First-principles data

## intermetallic FePt2Cu (I4/mmm, tetragonal)
r²SCAN results
highest magnetic moment on any atom: 3.45 μB
magnetization: 0.86 T
magnitude of the spin polarisation P at the Fermi energy: 30 %
ferromagnetic stabilization energy relative to the lowest competing magnetic order: 108 meV per magnetic atom

## RbK3(TeO3)2 (P-3)
HSE results
calculated bandgap: 4.73 eV

## Ga6SnTe10 (C2)
r²SCAN+rVV10 results
G: 16 GPa
Young's modulus (Y): 39 GPa
measured: Ga6SnTe10 (P3121): Young's modulus 36.7 GPa (polycrystal, 97% dense, 298 K, ultrasonic)

## calcium hafnium nitride (CaHf4N6) (Cmcm, orthorhombic)
HSE results
calculated E_g^dir: 1.54 eV
calculated band gap including spin-orbit coupling: 1.54 eV

## Ca6HfS8 (Fm-3m)
r²SCAN results
formation enthalpy: -2.34 eV/atom

## intermetallic FeCo5 (P-3m1, trigonal)
r²SCAN+rVV10 results
highest magnetic moment on any atom: 2.96 μB
magnetization: 2.18 T
magnitude of the spin polarisation P at the Fermi energy: 66 %
ferromagnetic stabilization energy relative to the lowest competing magnetic order: 189 meV per magnetic atom

## TiSi2O6 (C2/c, monoclinic)
HSE results
calculated E_g^dir: 5.35 eV
ρ: 3.17 g/cc
ΔE vs. competing phases: 39 meV per atom

## hafnium gold nitride (Hf3AuN) (Pm-3m, cubic)
HSE results
calculated bandgap: 0.00 eV